Simulation summary

| Formula | Space group | Case | Functional | Result | experiment |
|---|---|---|---|---|---|
| Al3P2As | P3m1, #156 | pressure: 1 GPa | DFT-r2SCAN | lattice constant a 3.902 angstrom; lattice parameter c 9.559 angstrom; crystal density 2.869 g/cc; mean NN distance 2.373 angstrom; shortest bond length from As to its first coordination sphere 2.414 angstrom; distance from arsenic to the furthest atom in its first coordination sphere 2.443 angstrom | - |
| HfTiGe4 | Amm2, #38 | -1.2% equibiaxial strain in (001) | DFT-r2SCAN | lattice constant a 3.665 angstrom; cell length b 3.679 angstrom; lattice parameter c 14.87 angstrom; crystal density 8.561 g/cc; mean NN distance 2.612 angstrom; shortest bond length from Ti to its first coordination sphere 2.670 angstrom | - |
| CrB-type nickel monoboride | - | - | DFT-r2SCAN | lattice constant a 2.918 angstrom; cell length b 7.311 angstrom; lattice parameter c 2.963 angstrom; crystal density 7.304 g/cc; mean NN distance 1.935 angstrom; shortest interatomic distance involving Ni 2.086 angstrom | a = 2.93 Å (oC8, on the paper's own axes), density = 7.13 g/cm³ (CrB type) |
| Hf2GaAl3 | R-3m, #166 | - | DFT-r2SCAN | lattice constant a 5.250 angstrom; lattice parameter c 12.73 angstrom; crystal density 8.324 g/cc; mean NN distance 2.758 angstrom | - |
| GePb2Si2C4Sn | P1, #1 | +1% uniaxial deformation along [001] | DFT-HSE06 | lattice constant a 5.085 angstrom; cell length b 6.022 angstrom; lattice parameter c 6.247 angstrom; crystal density 7.335 g/cc; mean NN distance 2.053 angstrom; shortest bond length from Sn to its first coordination sphere 2.193 angstrom | - |
| LaHS2 | P2_1/m, #11 | -3% uniaxial deformation along [100] | DFT-HSE06 | lattice constant a 5.387 angstrom; cell length b 4.551 angstrom; lattice parameter c 7.623 angstrom; crystal density 3.812 g/cc; mean NN distance 2.090 angstrom; shortest bond length from H to its first coordination sphere 1.341 angstrom | - |
| hexagonal tungsten carbide | P-6m2, #187 | -3% equibiaxial strain in (11-20) | DFT-r2SCAN | lattice constant a 2.861 angstrom; lattice parameter c 2.751 angstrom; crystal density 16.28 g/cc; mean NN distance 2.148 angstrom; shortest bond length from C to its first coordination sphere 2.148 angstrom; distance from carbon to the furthest atom in its first coordination sphere 2.175 angstrom | unstrained WC (α, hexagonal, P-6m2): density = 15.7 g/cm³ (293 K); unstrained WC (δ-WC, hexagonal, P-6m2): a = 2.906, c = 2.839 Å (298 K) |
| Cu2ZnGeS3Te | Cm, #8 | - | DFT-r2SCAN | lattice constant a 7.785 angstrom; cell length b 7.657 angstrom; lattice parameter c 6.695 angstrom; crystal density 4.960 g/cc; mean NN distance 2.326 angstrom; interaxial angle β in the conventional cell 124.9 ° | - |
| hexagonal close-packed osmium | - | - | DFT-r2SCAN | lattice constant a 2.740 angstrom; lattice parameter c 4.319 angstrom; crystal density 22.49 g/cc; mean NN distance 2.677 angstrom; avg. distance from Os to its 12 NNs 2.709 angstrom | a = 2.734 Å (hexagonal, 298 K), density = 22.57 g/cm³ (hcp, 293 K) |
| ScGaAlN3 | I4mm, #107 | pressure: 5 GPa | DFT-r2SCAN | lattice constant a 3.034 angstrom; lattice parameter c 12.57 angstrom; crystal density 5.274 g/cc; mean NN distance 2.019 angstrom; shortest bond length from Al to its first coordination sphere 1.967 angstrom; distance from aluminum to the furthest atom in its first coordination sphere 2.145 angstrom | - |
| In2Ga2PAs3 | P3m1, #156 | pressure: 6 GPa | DFT-HSE06 | lattice constant a 4.005 angstrom; lattice parameter c 13.32 angstrom; crystal density 5.606 g/cc; mean NN distance 2.433 angstrom; shortest bond length from As to its first coordination sphere 2.398 angstrom; distance from arsenic to the furthest atom in its first coordination sphere 2.572 angstrom | - |
| B20 RuGe | - | - | DFT-r2SCAN | lattice constant a 4.854 angstrom; crystal density 10.09 g/cc; mean NN distance 2.447 angstrom | a = 4.85 Å (cubic) |
| Ba2Sr2P2O | I4/mmm, #139 | - | DFT-PBEsol | lattice constant a 4.824 angstrom; lattice parameter c 16.60 angstrom; crystal density 4.539 g/cc; mean NN distance 2.783 angstrom | - |
| Mn4Co3Ni | P4/mmm, #123 | - | DFT-r2SCAN | lattice constant a 2.859 angstrom; lattice parameter c 11.46 angstrom; crystal density 8.072 g/cc; mean NN distance 2.472 angstrom | - |
| NiCu3Ag2 | P-3m1, #164 | +2% uniaxial deformation along [0001] | DFT-r2SCAN | lattice constant a 2.676 angstrom; lattice parameter c 13.03 angstrom; crystal density 9.557 g/cc; mean NN distance 2.580 angstrom; shortest bond length from Ag to its first coordination sphere 2.676 angstrom; distance from silver to the furthest atom in its first coordination sphere 2.761 angstrom | - |
| Hf2ZrIr6Pt3 | C2/m, #12 | -1.5% equibiaxial strain in (001) | DFT-r2SCAN | lattice constant a 9.501 angstrom; cell length b 5.555 angstrom; lattice parameter c 6.918 angstrom; crystal density 19.89 g/cc; mean NN distance 2.750 angstrom; shortest bond length from Zr to its first coordination sphere 2.751 angstrom | - |
| Li3Ga | Fm-3m | at 3 GPa | DFT-r2SCAN | lattice constant a 6.151 angstrom; crystal density 2.584 g/cc; mean NN distance 2.663 angstrom; average distance from the Ga site to its 8 nearest neighbors 2.663 angstrom | - |
| Ba2Sn3O8 | C2/m | - | DFT-HSE06 | lattice constant a 12.60 angstrom; cell length b 6.482 angstrom; lattice parameter c 5.465 angstrom; crystal density 6.011 g/cc; mean NN distance 2.137 angstrom; interaxial angle β in the conventional cell 110.1 ° | - |
| RbScO2 | P63/mmc | +1% uniaxial strain along [1-100] | DFT-r2SCAN | lattice constant a 3.272 angstrom; lattice parameter c 12.77 angstrom; crystal density 4.585 g/cc; mean NN distance 2.329 angstrom; shortest bond length from O to its first coordination sphere 2.161 angstrom; distance from oxygen to the furthest atom in its first coordination sphere 2.177 angstrom | unstrained RbScO2 (β, P63/mmc): a = 3.25, c = 12.79 Å (X-ray diffraction) |
| Hf2WPd | P4/mmm, #123 | - | DFT-r2SCAN | lattice constant a 3.316 angstrom; lattice parameter c 6.600 angstrom; crystal density 14.81 g/cc; mean NN distance 2.853 angstrom; shortest bond length from Hf to its first coordination sphere 2.838 angstrom; distance from hafnium to the furthest atom in its first coordination sphere 3.402 angstrom | - |
| Ba2SrPbPt2O6 | Cm, #8 | +0.8% equibiaxial strain in (010) | DFT-HSE06 | lattice constant a 13.77 angstrom; cell length b 3.992 angstrom; lattice parameter c 7.613 angstrom; crystal density 8.722 g/cc; mean NN distance 2.204 angstrom; shortest bond length from O to its first coordination sphere 2.012 angstrom | - |
| LiCuAl2Se4 | I-4, #82 | - | DFT-r2SCAN | lattice constant a 5.694 angstrom; lattice parameter c 10.98 angstrom; crystal density 4.109 g/cc; mean NN distance 2.417 angstrom | - |
| AlB2-type MnB2 | P6/mmm | +1.5% uniaxial strain along [1-100] | DFT-r2SCAN | lattice constant a 3.037 angstrom; lattice parameter c 3.014 angstrom; crystal density 5.328 g/cc; mean NN distance 1.927 angstrom; shortest bond length from B to its first coordination sphere 1.740 angstrom; distance from boron to the furthest atom in its first coordination sphere 1.757 angstrom | unstrained MnB2 (hexagonal, P6/mmm): a = 3.009, c = 3.037 Å, density = 5.3 g/cm³ (298 K) |
| Rb4Li2BiSb | Amm2, #38 | +1.5% uniaxial deformation along [001] | DFT-HSE06 | lattice constant a 6.520 angstrom; cell length b 11.16 angstrom; lattice parameter c 8.986 angstrom; crystal density 3.485 g/cc; mean NN distance 3.233 angstrom; shortest bond length from Sb to its first coordination sphere 2.693 angstrom | - |
| CsAlTe2 | C2/c, #15 | - | DFT-r2SCAN | lattice constant a 8.320 angstrom; cell length b 13.47 angstrom; lattice parameter c 6.570 angstrom; crystal density 4.091 g/cc; mean NN distance 2.975 angstrom; interaxial angle β in the conventional cell 113.7 ° | - |
| HfZrIn | P4/nmm, #129 | -2.4% equibiaxial strain in (110) | DFT-r2SCAN | lattice constant a 4.193 angstrom; lattice parameter c 7.639 angstrom; crystal density 9.517 g/cc; mean NN distance 2.918 angstrom; shortest bond length from Hf to its first coordination sphere 2.906 angstrom; distance from hafnium to the furthest atom in its first coordination sphere 3.296 angstrom | - |
| GaAl7N8 | Cmmm, #65 | +1% equibiaxial strain in (001) | DFT-r2SCAN | lattice constant a 5.800 angstrom; cell length b 16.40 angstrom; lattice parameter c 2.863 angstrom; crystal density 4.519 g/cc; mean NN distance 2.027 angstrom; shortest bond length from Al to its first coordination sphere 2.004 angstrom | - |
| RuGe2 | C2/m, #12 | pressure: 5 GPa | DFT-r2SCAN | lattice constant a 8.930 angstrom; cell length b 3.053 angstrom; lattice parameter c 7.607 angstrom; crystal density 9.024 g/cc; mean NN distance 2.467 angstrom; shortest bond length from Ru to its first coordination sphere 2.473 angstrom | - |
| Hg2PCl2 | C2/m, #12 | - | DFT-r2SCAN | lattice constant a 8.753 angstrom; cell length b 8.021 angstrom; lattice parameter c 7.698 angstrom; crystal density 6.944 g/cc; mean NN distance 2.460 angstrom; interaxial angle β in the conventional cell 117.1 ° | b = 7.977 Å (single crystal, single-crystal diffraction, on the paper's own axes) |
| iridium | I4/mmm, #139 | - | DFT-r2SCAN | lattice constant a 3.335 angstrom; lattice parameter c 2.653 angstrom; average distance from the Ir site to its 10 nearest neighbors 2.695 angstrom | - |
| SnGeSeTe | Pm, #6 | - | DFT-PBEsol | lattice constant a 4.192 angstrom; cell length b 4.193 angstrom; lattice parameter c 6.157 angstrom; crystal density 6.106 g/cc; mean NN distance 2.772 angstrom; interaxial angle β in the conventional cell 90.13 ° | - |
| cadmium diarsenide | I4_122, #98 | - | DFT-HSE06 | lattice constant a 8.062 angstrom; lattice parameter c 4.707 angstrom; crystal density 5.694 g/cc; mean NN distance 2.532 angstrom; shortest bond length from As to its first coordination sphere 2.434 angstrom; distance from arsenic to the furthest atom in its first coordination sphere 2.727 angstrom | a = 7.95, c = 4.68 Å (tetragonal), density = 5.8 g/cm³ (directly measured) |